| compound | space group | system | functional | remark | result | measured |
|---|---|---|---|---|---|---|
| pyrochlore cadmium pyrotantalate | - | - | GGA-PBEsol | - | V/N 12.8 A^3/atom | volume 12.71 Å³/atom (diffraction) |
| Cd2SeTe | R3m | - | GGA-PBEsol | - | V/N 31.2 A^3/atom | - |
| hafnium niobium oxide Hf3NbO8 | Pm-3m | 1.5 GPa | GGA-PBEsol | doubtful: the average over energy may be far from the value at the Fermi level itself, and can even change the other way | electronic DOS in a window of about ±0.4 eV centered on the Fermi energy 0.326 states/eV per atom | - |
| L12 Fe3Ga | Pm-3m | -2.4% uniaxial strain along [001] | WC | - | net spin moment 1.75 μ_B/atom | - |
| H4MgCdO4 | C2/m | - | PBE+D3(BJ) | - | V/N 9.0 A^3/atom | - |
| wurtzite aluminum nitride | P6_3mc | - | DFT-LDA | - | crystallographic density Dx 3.320 g/cm^3; nearest-neighbor distance averaged over all atoms 1.879 Å; a 3.092 Å; cell length c 4.953 Å; average distance from the Al site to its 4 nearest neighbors 1.882 Å | density 3.3 g/cm³ (ceramic, 99% purity), a = 3.11, c = 4.97 Å (wurtzite) |
| thorium chromium boride ThCr2B6 | Immm | -2% [001] uniaxial strain | GGA-PBEsol | - | electronic DOS in a window of about ±0.2 eV centered on the Fermi energy 0.348 states/eV per atom; energy difference ΔE with respect to the unstrained lattice 6.235 meV per atom; uniaxial stress (tension positive) -10.88 GPa | - |
| SbTaS4 | Cm | - | DFT-LDA | - | V/N 20.6 A^3/atom | - |